{"compound": "scandium aluminum nitride (Sc₃Al₂N₅)", "space_group": "C2/m", "system": "(100) slab, 13.9 Å thin film", "method": "r²SCAN", "E_surf [J/m2]": 2.00}
{"compound": "vanadium rhodium cobalt germanide (V₂RhCoGe₂)", "space_group": "Pmn2₁", "system": "(100) slab, 7.4 Å thin film", "method": "PBE", "remark": "doubtful: it includes the strain energy of another functional's geometry", "E_surf [J/m2]": 1.89}
{"compound": "β-molybdenum disilicide", "space_group": "P6₂22", "method": "HSE06", "computed energy band gap [eV]": 0.55}
{"compound": "PtS₂Se₂Sn", "space_group": "P2/m", "system": "2D sheet, 3 layers thick", "method": "HSE06@PBE", "computed min. direct gap [eV]": 1.847}
{"compound": "wurtzite AlAs", "space_group": "P63mc", "system": "(11-20) surface, 6.1 Å film", "method": "HSE06", "computed min. direct gap [eV]": 2.054, "lab value": "bulk AlAs (F-43m): smallest direct gap = 3.02 eV (at room temperature)"}
{"compound": "CNTi₂", "space_group": "P4/mmm", "system": "(110) slab, 10.6 Å thin film", "method": "PBEsol", "mean nearest-neighbor separation [Å]": 2.063, "film thickness t from the outermost nuclear positions [Å]": 8.621, "shortest interatomic distance d_min [Å]": 1.989}
{"compound": "Ta-Nb compound TaNb", "space_group": "Cmme", "system": "(010) slab, 9.4 Å thin film", "method": "AM05", "density of electronic states g(E) within roughly 0.2 eV on either side of the Fermi level [states/eV per atom]": 1.380}
{"compound": "AsMg₂RbSe", "space_group": "I4̄m2", "system": "ε_biaxial = -1%, strain plane (001) in the ordered-cell basis", "method": "HSE06", "computed widest gap in the density of states around EF [eV]": 1.410, "computed energy gap between occupied and unoccupied states [eV]": 1.410}
{"compound": "As₄In₅P", "space_group": "R3m", "system": "(112̄0) slab, 6.4 Å thin film", "method": "PBEsol", "E_surf [J/m2]": 0.60}
{"compound": "YInSSe2", "system": "sheet", "method": "HSEsol", "computed widest gap in the density of states around EF [eV]": 2.396, "computed energy gap between occupied and unoccupied states [eV]": 2.396}
{"compound": "C (carbon)", "system": "2D sheet", "method": "HSEsol", "computed energy gap between occupied and unoccupied states [eV]": 0.000}
{"compound": "Ti-Ga-Al compound TiGaAl", "space_group": "I4₁md", "system": "neutral vacancy on the titanium sublattice (V(Ti)) (next to 6 Al, 4 Ga and 2 Ti), simulation box of 24 atoms", "method": "LDA", "density of electronic states g(E) within roughly 0.4 eV on either side of the Fermi level [states/eV per atom]": 0.427}
{"compound": "Ga₂SSe", "space_group": "P6̄m2", "system": "zinc atom occupying a gallium lattice site (Zn(Ga)) (next to 1 Ga and 3 Se), sublattice concentration 1/16", "method": "PET-OMat-S+D3(BJ) (machine-learned potential)", "substitution energy E_sub [eV]": 0.76}
{"compound": "cobalt nickel silicide (Co₃NiSi₈)", "space_group": "Cmmm", "method": "PBEsol", "cell length a [Å]": 7.519, "cell parameter along the b axis [Å]": 10.65, "c [Å]": 3.764}
{"compound": "C₃Si₁₃", "space_group": "Pm", "system": "neutral vacancy on the silicon sublattice (V(Si)) (site 4 of 13), simulation box of 32 atoms", "method": "PBE", "average nearest-neighbor outward relaxation at the defect site [Å]": -0.368, "maximum atomic displacement in the host lattice [Å]": 0.466}
{"compound": "As", "system": "Te substituting for As in a sheet, under +2% of biaxial strain in its plane, 1 in 32", "method": "LDA", "remark": "doubtful", "M_tot per cell [Bohr magnetons]": 0.500, "maximum local spin moment [Bohr magnetons]": 0.060}
{"compound": "barium calcium lead oxide (BaCa₂PbO)", "space_group": "P4/mmm", "system": "neutral vacancy on the lead sublattice (V(Pb)), 30-atom supercell, elemental reference states", "method": "PBEsol", "remark": "doubtful: it includes the strain energy of another functional's geometry", "defect formation enthalpy ΔHf [eV]": 2.53}
{"compound": "SnGeSi3", "space_group": "R3m", "system": "In substituting for Sn (site 2 of 2), 1 in 6", "method": "PBEsol", "remark": "doubtful: it relaxed to a cell whose proportions differ from the given one's by over 8%", "density of electronic states g(E) within roughly 0.4 eV on either side of the Fermi level [states/eV per atom]": 0.089}
{"compound": "yttrium indium nitride (YIn₂N₃)", "space_group": "Immm", "method": "PBE", "cell length a [Å]": 3.384, "cell parameter along the b axis [Å]": 4.858, "c [Å]": 9.960, "crystallographic density Dx [g/cm3]": 7.314, "mean nearest-neighbor separation [Å]": 2.352, "shortest interatomic distance d_min [Å]": 2.333}
{"compound": "indium gallium aluminum oxide (InGa₂AlO₆)", "space_group": "R3", "system": "cadmium atom occupying an indium lattice site (Cd(In)), sublattice concentration 1/4", "method": "PBE", "remark": "doubtful: it includes the strain energy of another functional's geometry", "substitution energy E_sub [eV]": 2.71}
{"compound": "indium aluminum selenide (InAlSe₂)", "system": "2D sheet", "method": "SevenNet-0 (machine-learned potential)", "highest Γ-point phonon frequency of the simulation cell [1/cm]": 363.6}
{"compound": "Li2FeTe2", "space_group": "P-4m2", "method": "HSE06", "remark": "not the ground state", "maximum local spin moment [Bohr magnetons]": 3.593}
{"compound": "Co", "space_group": "Fm-3m", "system": "(001) surface, 3.5 Å film", "method": "PBEsol", "mean nearest-neighbor separation [Å]": 2.333, "film thickness t from the outermost nuclear positions [Å]": 1.563, "shortest interatomic distance d_min [Å]": 2.333}
{"compound": "zircon-type lutetium orthovanadate", "space_group": "I4₁/amd", "system": "(110) slab, 10.0 Å thin film", "method": "r2SCAN+rVV10", "conduction band minimum below the vacuum level [eV]": 4.88}